Simulation summary

* Sn3PtS6Se2 (#156): rVV10 (remark: without LO-TO splitting) maximum zone-center phonon frequency (no LO-TO splitting) 326 1/cm
* CsNaPdH2 (#107), (001) biaxial strain, ε = +0.75%: PBEsol (remark: without LO-TO splitting) maximum zone-center phonon frequency (no LO-TO splitting) 1768 1/cm
* beta-GaSe (#194), (10-10) biaxial strain, ε = +2%: HSE06+D3 (remark: without LO-TO splitting) maximum zone-center phonon frequency (no LO-TO splitting) 309 1/cm; vs expt.: unstrained GaSe (hexagonal layered (beta), P63/mmc): highest zone-centre phonon 306.4 cm⁻¹ (single crystal, Raman scattering)
* ordered Zn0.5Hg0.5Se0.75Te0.25 (#156): SevenNet-l3i5 (machine-learned potential) (remark: without LO-TO splitting) maximum zone-center phonon frequency (no LO-TO splitting) 193 1/cm
* Au3In2Sn (#155): PET-OMat-S (machine-learned potential) (remark: without LO-TO splitting) maximum zone-center phonon frequency (no LO-TO splitting) 141 1/cm
* Cd3PFI2 (#6): r2SCAN (remark: without LO-TO splitting) maximum zone-center phonon frequency (no LO-TO splitting) 338 1/cm
* LiBa4CuC2O10 (I-42m), +0.75% uniaxial strain along [100]: r2SCAN (remark: without LO-TO splitting) maximum zone-center phonon frequency (no LO-TO splitting) 1456 1/cm
* NbRhPb (#216): PBEsol (remark: without LO-TO splitting) maximum zone-center phonon frequency (no LO-TO splitting) 210 1/cm